First-principles data

Measurements on unstrained KNbO3 (Amm2) find a refractive index of 2.3.
Q: What does PBEsol give for KNbO3 (Pm-3m) (-1% uniaxial strain along [001])?
A: The strong-absorption onset (α = 10 μm⁻¹) is 2.417 eV, the reflectivity R(λ = 589 nm) is 23.89 %, the n(589 nm) is 2.912, the absorption index k at 589 nm is 0.023 and the n(193 nm) is 1.781.

Experimentally, C4H6O2S2 (P-1) at ambient pressure has a volume of 10.92 Å³/atom (153 K, diffraction).
Task: estimate the PET-MAD-S 1.6+D3(BJ) (machine-learned potential) result for C$_{4}$H$_{6}$O$_{2}$S$_{2}$ (P$\bar{1}$) (under 6 GPa pressure).
Answer: V/N 8.4 A^3/atom

When Si (Fd-3m) is measured, the volume is 20.02 Å³/atom (300 K, diffraction).
Task: estimate the BEEF-vdW result for silicon (C2/m).
Answer: V/N 21.7 A^3/atom

Q: What does rev-vdW-DF2 give for Pt$_{2}$S$_{3}$Se$_{5}$Ti$_{2}$ (Pm)?
A: The E$_{form}$ is -0.81 eV atom⁻¹.

Task: estimate the LDA result for intermetallic TiNiCo$_{2}$ (P4/mmm) (under 5 GPa pressure).
Answer: magnetic moment 0.23 μ_B/atom

Task: estimate the HSE06 result for AsCeSb (P4/nmm).
Answer: E$_{form}$ -1.10 eV atom⁻¹

Q: What does LDA give for intermetallic CrGa$_{12}$ (Im$\bar{3}$)?
A: The calculated bandgap energy is 0.00 eV.

Q: What does GLLB-SC give for AsGe$_{2}$Mg$_{2}$P$_{3}$ (C2)?
A: The harmonic average of the effective mass of holes over crystal directions is 0.316 m_e.

Task: estimate the HSE06 result for intermetallic Pt$_{2}$Al (Pnma) (biaxially strained by +1.5% in the (100) plane).
Answer: calculated bandgap energy 0.00 eV

Q: What does LDA give for the strontium platinum silicide Sr$_{2}$Pt$_{6}$Si (C2/m) (under uniaxial strain of +3% in the [100] direction)?
A: The D(E) averaged from about 0.2 eV below to about 0.2 eV above E$_{F}$ is 0.331 states/eV per atom.

Q: What does optB88-vdW give for the hafnium zirconium tantalum germanide HfZrTa$_{6}$Ge$_{4}$ (Amm2)?
A: The D(E) averaged from about 0.4 eV below to about 0.4 eV above E$_{F}$ is 0.409 states/eV per atom.

Task: estimate the r2SCAN result for As$_{4}$Ga$_{7}$PSb$_{2}$ (R3m).
Answer: mass density 5.234 g/cm^3, average nearest-neighbor distance 2.468 Å, unit-cell parameter a 4.083 Å, unit-cell parameter c 70.04 Å and average distance from the Ga site to its 4 nearest neighbors 2.502 Å

Q: What does r2SCAN give for Pt3Ag7 (C2/m) (-0.75% biaxial strain in the (001) plane)?
A: The V/N is 16.4 A^3/atom.

Q: What does r2SCAN+rVV10 give for Hf3SnSe7Te (P3m1) (+2.4% biaxial strain in the (0001) plane, other dimensions held) (remark: doubtful: the average over energy may be far from the value at the Fermi level itself, and can even change the other way)?
A: The D(E) averaged from about 0.4 eV below to about 0.4 eV above E$_{F}$ is 0.109 states/eV per atom.

Task: estimate the rev-vdW-DF2 result for rhombohedral antimony telluride (R$\bar{3}$m) (sheared by +1.12% between the [1$\bar{1}$00] and [0001] axes).
Answer: strain-induced change in total energy 0.370 meV per atom and shear stress σ$_{s}$ 0.319 GPa

Experimentally, CaH2 (Pnma) has a formation enthalpy of -192.5 kJ/mol (combustion or solution calorimetry).
Q: What does LAK give for CaH2 (Fm-3m)?
A: The E$_{form}$ is -0.66 eV atom⁻¹.

Q: What does WC give for intermetallic W$_{2}$Co$_{3}$Ni$_{3}$ (R32)?
A: The calculated bandgap energy is 0.00 eV.

Q: What does MS0 give for intermetallic PdNi$_{2}$CoIn$_{2}$ (Cmmm) (with the lattice vectors of PdNi$_{2}$AgIn$_{2}$)?
A: The calculated bandgap energy is 0.00 eV.

Task: estimate the r2SCAN result for the magnesium iron fluoride MgFeF$_{6}$ (R$\bar{3}$).
Answer: E$_{form}$ -2.78 eV atom⁻¹

Measurements on unstrained GeO2 (P42/mnm) find a volume of 9.20 Å³/atom (diffraction).
Q: What does r2SCAN give for α-PbO2-type GeO2 (Pbcn) (-2% biaxial strain in the (010) plane)?
A: The V/N is 9.0 A^3/atom.

In experiments on ScPdSn (P-62m), a = 7.471, c = 3.62 Å (Fe2P type).
Task: estimate the r2SCAN result for intermetallic ScPdSn (P$\bar{6}$2m).
Answer: unit-cell parameter a 7.516 Å, unit-cell parameter c 3.589 Å, mass density 7.664 g/cm^3, average nearest-neighbor distance 2.804 Å, minimum first-shell coordination distance d$_{min}$ of Pd 2.736 Å and maximum first-shell Pd–neighbour separation r$_{max}$ 2.946 Å

When unstrained WO3 (P21/c) is measured, the electron mass is 0.9 m_e (298 K, approximate value).
Q: What does r2SCAN give for hexagonal tungsten trioxide (P6/mmm) (biaxially strained by +2% in the (11$\bar{2}$0) plane, cell otherwise fixed)?
A: The effective mass of electrons is 0.28 m_e.

Q: What does r2SCAN give for intermetallic FeCoPd$_{4}$Ni$_{5}$ (Cm)?
A: The V/N is 12.4 A^3/atom.

Q: What does HSEsol give for Sc2OS2 (P4/nmm)?
A: The calculated smallest valence-to-conduction band gap at the same k-point is 0.626 eV.

Q: What does LDA give for intermetallic W$_{5}$Mo$_{7}$ (P2/m) (remark: doubtful)?
A: The D(E) averaged from about 0.4 eV below to about 0.4 eV above E$_{F}$ is 0.578 states/eV per atom.

Q: What does r2SCANh give for the copper gallium aluminum selenide Cu$_{2}$GaAlSe$_{4}$ (Aem2)?
A: The calculated smallest valence-to-conduction band gap at the same k-point is 0.765 eV.

Experiment gives unstrained ZnGeN2 (orthorhombic, Pna21) a band gap of 3.3 eV.
Q: What does PBEsol give for orthorhombic zinc germanium nitride (under uniaxial strain of -1% in the [001] direction)?
A: The calculated smallest valence-to-conduction band gap at the same k-point is 1.913 eV.

Q: What does rMS-RPBEl give for intermetallic TiTa$_{2}$Mo (P4/mmm)?
A: The E$_{form}$ is -0.05 eV atom⁻¹.

Task: estimate the PET-OMAD-S (machine-learned potential) result for the lanthanum scandium gallium nitride LaSc$_{6}$GaN$_{8}$ (C2/m).
Answer: E$_{form}$ -1.60 eV atom⁻¹

In the lab, ZnSb2O6 (tetragonal trirutile, P42/mnm) shows a Debye temperature of 539 K (ceramic, calorimetric, heat capacity).
Q: What does N12 give for zinc antimonate (P$\bar{3}$1m)?
A: The elastic stiffness c33 is 157.3 GPa, the elastic stiffness c44 is 39.96 GPa, the ν$_{H}$ is 0.320, the longitudinal wave velocity of the polycrystalline aggregate is 5.699 km/s, the transverse wave speed c$_{T}$ in a polycrystalline solid is 2.935 km/s and the Debye temperature Θ$_{D}$ from the average sound velocity is 433.4 K.

Q: What does PBEsol give for the yttrium gallium tin silicide YGaSnSi (P4/mmm) (biaxially strained by +2% in the (110) plane)?
A: The V/N is 21.0 A^3/atom.

Task: estimate the GW (G0W0@r2SCAN) result for the lead zinc telluride PbZnTe$_{2}$ (I$\bar{4}$2d).
Answer: calculated bandgap energy 1.27 eV